Computed values

Within MACE-MPA-0 (machine-learned potential), TiAl$_{3}$O$_{6}$ (space group #146) is found to have a volume per atom of 9 Å^3/atom. Within PET-MAD-S 1.6+D3(BJ) (machine-learned potential), TiSi$_{2}$O$_{6}$ (space group #21) is found to have a volume per atom of 15 Å^3/atom. Within r2SCAN, MnSi$_{2}$ (space group #139) is found to have a volume per atom of 12 Å^3/atom. Within MACE-MPA-0 (machine-learned potential), Pb$_{2}$CdFeO$_{4}$ (space group #47) is found to have a volume per atom of 16 Å^3/atom. ordered Zn$_{0.25}$Hg$_{0.75}$Te (space group #215) was studied in LDA, where its volume per atom equals 32 Å^3/atom. ordered PbZr$_{0.5}$Hf$_{0.5}$O$_{3}$ (space group #99) was studied in BLYP, where its volume per atom equals 15 Å^3/atom. Within PBEsol, VWN$_{2}$ (space group #31) (biaxial ε$_{∥}$ = +4.5%, (001) plane) is found to have a volume per atom of 12 Å^3/atom. Within SevenNet-l3i5 (machine-learned potential), Bi$_{3}$AsO$_{7}$ (space group #2) (biaxial ε$_{∥}$ = -1%, (001) plane) is found to have a volume per atom of 14 Å^3/atom. FeCoNiAl (space group #99) was studied in PBEsol, where its volume per atom equals 11 Å^3/atom. Within rVV10, Al$_{3}$B$_{4}$N$_{7}$ (space group #8) is found to have a volume per atom of 11 Å^3/atom. CdHgSe2 (space group P-4m2) was studied in PBEsol, where its volume per atom equals 29 Å^3/atom. Within LDA, ordered Sn$_{0.25}$Ge$_{0.75}$ (space group #156) is found to have a volume per atom of 25 Å^3/atom. AgO$_{4}$I (space group #121) (biaxial ε$_{∥}$ = +2.4%, (001) plane) was studied in PET-OMAD-S+D3(BJ) (machine-learned potential), where its volume per atom equals 15 Å^3/atom. In experiments on unstrained AgO4I (I41/a), the volume is 14.51 Å³/atom (diffraction). MnFeNi$_{2}$ (space group #119) (-0.75% uniaxial strain parallel to [100]) was studied in MEAM (force field) (remark: not the ground state), where its volume per atom equals 12 Å^3/atom. Within PET-MAD-S 1.6 (machine-learned potential), LaPd$_{5}$ (space group #191) (biaxial ε$_{∥}$ = +1.5%, (0001) plane) is found to have a volume per atom of 19 Å^3/atom. Experiment gives unstrained LaPd5 (P6/mmm) a volume of 17.97 Å³/atom (diffraction). Within LDA, ordered PdTeSe$_{0.5}$S$_{0.5}$ (space group #156) (P3m1 ordering, 12% unlike pairs) is found to have a volume per atom of 20 Å^3/atom.